Computed values

Q: What does r2SCAN+rVV10 give for Mn$_{4}$Fe$_{3}$Sb$_{3}$ in Amm2, #38?
A: The formation energy is -0.08 eV/atom.

Q: What does r2SCAN+rVV10 give for MnSc$_{2}$HfSe$_{6}$ in Fdd2, #43?
A: The density is 5.63 g/cm³, the energy above competing phases is 43 meV/atom and the cohesive energy is 5.07 eV/atom.

Q: What does r2SCAN give for ordered Sc$_{0.2}$Ga$_{0.8}$N in Pmn2$_{1}$, #31?
A: The formation energy is -0.90 eV/atom.

Experimentally, Co2TaAl (Fm-3m) has an ordered moment of 0.75 μB (for Co) and a saturation moment per atom of 0.375 μB (L2_1).
Q: What does PBEsol give for Co2TaAl in Fm-3m?
A: The largest atomic moment is 0.99 μB, the magnetisation is 0.45 T, the size of the spin polarisation at Fermi level is 40 % and the lead of parallel spins over the best other order is 55 meV per magnetic atom.

Task: estimate the r2SCAN result for VWNi$_{2}$ in P2$_{1}$/m, #11.
Answer: volume 12.4 Å³/atom

Task: estimate the r2SCAN+rVV10 result for Zr2TiMo4Se14 in P312.
Answer: density 5.80 g/cm³, energy above competing phases 27 meV/atom and cohesive energy 4.79 eV/atom

Task: estimate the r2SCAN result for BaCuGaP$_{2}$ in P2$_{1}$/c, #14.
Answer: density 5.40 g/cm³, energy above competing phases 2 meV/atom and cohesive energy 3.86 eV/atom

Task: estimate the r2SCAN result for In$_{2}$GeS$_{5}$ in C2/m, #12.
Answer: magnetic moment 0.00 μB/atom

Task: estimate the r2SCAN result for Cr$_{7}$Ge in R-3m, #166.
Answer: volume 13.0 Å³/atom

Q: What does r2SCAN give for Sc$_{2}$InN$_{2}$ in Immm, #71?
A: The formation energy is -1.39 eV/atom.

In the lab, IrS2 (Pnma) shows a formation enthalpy of -34.6 kcal/mol (298 K).
Task: estimate the r2SCAN+rVV10 result for iridium disulphide in Pnma, #62.
Answer: formation energy -0.53 eV/atom

Q: What does r2SCAN+U give for La$_{4}$Cr$_{4}$O$_{11}$ in P2/c, #13?
A: The bulk modulus is 164 GPa.

Q: What does r2SCAN+rVV10 give for RbNaLiMn3P3 in P4mm?
A: The largest atomic moment is 3.82 μB, the magnetisation is 0.00 T and the lead of parallel spins over the best other order is -519 meV per magnetic atom.

Task: estimate the HSE06 result for Pd$_{2}$SiS$_{4}$ in P4/nmm, #129.
Answer: theoretical band gap 1.47 eV

Task: estimate the HSE06 result for NaCuMnSe$_{2}$ in P3m1, #156.
Answer: theoretical least direct gap 1.77 eV

Task: estimate the r2SCAN+U result for ZnFe$_{4}$SiO$_{8}$ in Imm2, #44.
Answer: density 5.08 g/cm³ and energy above competing phases 94 meV/atom

Q: What does r2SCAN give for Pt$_{4}$AsS$_{3}$ in P-42m, #111?
A: The density is 10.24 g/cm³, the energy above competing phases is 145 meV/atom, the cohesive energy is 4.68 eV/atom and the states at Fermi level is 0.78 per eV per atom.

Q: What does r2SCAN give for BeNiCr$_{2}$O$_{5}$ in Pbam, #55?
A: The formation energy is -2.25 eV/atom.

Q: What does HSE06 give for palladous sulfate in C2/c, #15?
A: The theoretical least direct gap is 3.15 eV and the theoretical band gap with spin-orbit coupling is 3.15 eV.

Task: estimate the r2SCAN+U+rVV10 result for VO2(M1) in P21/c (remark: the magnetic order is undecided).
Answer: magnetic moment 0.33 μB/atom

Q: What does r2SCAN+U+rVV10 give for Co3MoTeO8 in P21212?
A: The shear modulus is 35 GPa and the Young's modulus is 93 GPa.

Q: What does r2SCAN+rVV10 give for ScAlMo$_{2}$Sb$_{2}$O$_{12}$ in Cmmm, #65?
A: The volume is 10.9 Å³/atom.

Task: estimate the DD-RSH-CAM with spin-orbit coupling result for BiOF in I41md.
Answer: theoretical excess of the least direct gap over the band gap by DD-RSH-CAM 0.00 eV

Task: estimate the r2SCAN result for magnesium metasilicate in Fddd, #70.
Answer: magnetic moment 0.00 μB/atom